When a neutral P-on-In antisite in AlIn3P4 in P-43m (32-atom cell) is calculated with r2SCAN meta-GGA (remark: doubtful), the calculated max. energy gap near E_F is 0.726 eV. In experiments on AlIn3P4 (alloy, P63mc), the band gap is 2.05 eV (nanostructure, 300 K, cathodoluminescence).

We ran DFT-LDA on the Al_Zn defect in ordered Mg0.5Zn0.5O in R-3m, #166 (1 of 8 replaced) (remark: doubtful: it includes the strain energy of another functional's geometry) and found that its ΔE_sub is -1.7 eV.

We ran DFT (PBEsol) on rocksalt cadmium(II) sulfide (001) (13.6 Å thick film) (remark: doubtful) and found that its vacuum work function is 5.1 eV. In experiments on CdS (P63mc), the work function is 5.01 eV.

We ran RPBE on trigonal potassium germanium fluoride (10-10) (4.9 Å thick film) and found that its ionisation energy is 6.7 eV.

We ran DFT (PBEsol) on the (110) surface of Pb2TeSe in Pmc21 (16.1 Å film) (remark: doubtful) and found that its E_surf is 0.1 J/m².

When N2 O1 Ti2 in Cc, #9 is calculated with MACE-MPA-0 (machine-learned potential), the B_0 is 201 GPa.

When the (100) surface of orthorhombic ZnGeN2 in Pna21 (8.3 Å film) is calculated with DFT (PBE), the E_surf is 1.5 J/m².

When a sheet of Mo1 S4 Ti1 in Pm, #6 (2-layer slab) is calculated with PBE+D3(BJ), the vacuum work function is 6.2 eV.

When As1 Nb3 P5 Ta3 in Cm, #8 is calculated with DFT (PBEsol), the ΔH_f is -1.0 eV/atom.

When the Mo_Se⁰ defect (site 2 of 7) in Mo2 Se7 Te1 W2 in Pm, #6 (24-site supercell) is calculated with rev-vdW-DF2, the mean outward relaxation of the nearest neighbours around the defect is -0.045 Å and the largest atomic shift in the host crystal is 0.125 Å.

We ran DFT (PBE) on the (11-20) surface of SrCdAlSi2 in P3m1 (4.3 Å film) and found that its mean density of states in a window of roughly ±0.2 eV centred on E_F is 1.046 states/eV per atom.

We ran r2SCAN+D3(BJ)-ATM on the Ge_As defect (site 1 of 4) in ordered GaP0.2As0.8 in Cm, #8 (1 of 20 replaced) (remark: doubtful) and found that its ΔE_sub is 1.4 eV.

We ran DFT (PBEsol) on Te4 Zr5 (110) in I4/m, #87 (15.2 Å thick film) and found that its E_surf is 0.6 J/m².

We ran DFT (PBE) on the Va_Si⁰ defect (site 1 of 2) in ordered Ge0.25Si0.75O2 in C2, #5 (24-site supercell) and found that its calculated max. energy gap near E_F is 2.719 eV and its calculated gap between the highest occupied and lowest unoccupied levels is 0.863 eV.

When the (11-20) surface of TaSiC2 in P3m1 (4.8 Å film) is calculated with r2SCAN meta-GGA, the vacuum work function is 4.3 eV.

When ordered AlP0.8As0.2 (100) in Imm2, #44 (7.8 Å thick film) is calculated with vdW-DF-cx, the ionisation energy is 5.5 eV.

We ran DFT (PBEsol) on the Sb_Si defect (next to 3 C) in C3 Ge1 Si3 Sn1 in P3m1, #156 (1 of 12 replaced) (remark: doubtful) and found that its ΔE_sub is 2.2 eV.

We ran PW91 on the (001) surface of Pt3Au in C2/c (6.9 Å film) and found that its mean density of states in a window of roughly ±0.2 eV centred on E_F is 1.552 states/eV per atom.

When Mg1 O2 Sn1 (100) in P4/nmm, #129 (7.8 Å thick film) is calculated with DFT (PBE), the mean NN distance is 2.027 Å, the film thickness (nucleus to nucleus) is 6.878 Å and the minimum interatomic distance is 1.866 Å.

When O4 Ru1 Ti1 (010) in Cmmm, #65 (9.9 Å thick film) is calculated with DFT (PBEsol), the net magnetic moment μ is 0.2 μB/atom.

When the Va_Ru⁰ defect in Nb1 Ru2 Ti1 in P4/mmm, #123 (32-atom supercell, elemental reference states) is calculated with DFT-LDA (remark: doubtful: it includes the strain energy of another functional's geometry), the defect formation energy is 1.6 eV.

We ran DFT (PBE) on the (111) surface of GdTl3 in Pm-3m (5.5 Å film) and found that its E_surf is 0.5 J/m².

When ordered Al0.75Ga0.25As in P-43m, #215 is calculated with DFT (PBE), the cell volume per atom is 24 A^3/atom.

When rocksalt indium monoarsenide (001) in Fm-3m, #225 (11.3 Å thick film) is calculated with DFT (PBEsol), the vacuum work function is 4.5 eV. Experiment gives InAs (F-43m) a work function of 4.55 eV (300 K, photoelectric emission).

When the (11-20) surface of Co2Pd in P-3m1 (3.9 Å film) is calculated with PET-OMat-S (machine-learned potential), the E_surf is 1.9 J/m².

When a sheet of Hf2 S8 Ti1 Zr1 is calculated with DFT (PBEsol), the ionisation energy is 6.2 eV.

When Fe6 Mn1 in C2/m, #12 is calculated with DFT (PBE) (remark: doubtful), the cell volume per atom is 11 A^3/atom.

When ordered Ta0.5Nb0.5N (11-20) in P-6m2, #187 (8.9 Å thick film) is calculated with DFT-LDA, the mean density of states in a window of roughly ±0.2 eV centred on E_F is 0.547 states/eV per atom.

We ran DFT-LDA on a sheet of titanium trisulphide in P21/m, #11 (1L) and found that its CBM depth below vacuum is 5.4 eV.

When the As_In⁰ defect (next to 4 Sb) in Al1 As1 In2 Sb2 in P3m1, #156 (24-atom supercell, elemental reference states) is calculated with PET-OMAD-S (machine-learned potential), the defect formation energy is 0.9 eV.

When vanadium incorporated on the Mo sublattice in Mo1 Se4 Ta1 in P-6m2, #187 (doped at 1 in 4, biaxially strained by -0.75% in the (0001) plane) is calculated with rev-vdW-DF2 (remark: doubtful: it includes the strain energy of another functional's geometry), the ΔE_sub is 0.1 eV.

When the Va_Zn⁰ defect in ordered ZnS0.5Se0.5 in P-4m2, #115 (32-site supercell) is calculated with DFT-LDA (remark: doubtful: the moment doesn't fit the electron count, so bands are partly filled on this k-mesh), the total spin moment per cell is 0.874 μ_B and the largest local magnetic moment (spin contribution) is 0.203 μ_B.